According to rev-vdW-DF2, AuGaH4 (Cmmm) has a mean atomic volume of 11.5 Å³ per atom. At the PET-MAD-S 1.6 (machine-learned potential) level, PdCo3GeSi3 (R3) (+2% biaxial strain in the (0001) plane) shows a mean atomic volume of 12.0 Å³ per atom. According to GGA-PBE, Hf$_{3}$Cr$_{2}$In$_{3}$ (P6$_{3}$/mcm) has a mean atomic volume of 20.0 Å³ per atom. According to GFN1-xTB (tight binding), GaB$_{4}$N$_{3}$P$_{2}$ (R3m) (biaxially strained by +1% in the (0001) plane) has a mean atomic volume of 9.8 Å³ per atom. According to PET-OMat-S (machine-learned potential), Eu$_{3}$PBi (P-6m2) has a mean atomic volume of 40.0 Å³ per atom. According to GGA-PBEsol, In$_{2}$GeSiO$_{7}$ (Cm) (biaxially strained by -1% in the (010) plane) has a mean atomic volume of 12.3 Å³ per atom. At the MACE-MPA-0 (machine-learned potential) level, IrMoO5 (Amm2) (+1.2% biaxial strain in the (001) plane) shows a mean atomic volume of 13.9 Å³ per atom. At the GGA-PBE level, MoCSi (I4mm) (biaxially strained by -0.8% in the (001) plane) shows a mean atomic volume of 11.8 Å³ per atom. At the PET-OMat-S (machine-learned potential) level, SnWO$_{5}$ (Pmn2$_{1}$) (ε_[100] = -1.5%, uniaxial) shows a mean atomic volume of 14.5 Å³ per atom. At the r2SCAN+D3(BJ)-ATM level, SnZrNb$_{2}$S$_{8}$ (P3m1) shows a mean atomic volume of 21.3 Å³ per atom. According to r²SCAN, CeB$_{6}$ (Pm-3m) has a mean atomic volume of 10.0 Å³ per atom. Experimentally, it has a volume of 10.11 Å³/atom (100 K, diffraction). According to PET-MAD-S 1.6 (machine-learned potential), Al$_{5}$InGa$_{2}$Sb$_{2}$As$_{6}$ (Pm) has a mean atomic volume of 25.1 Å³ per atom.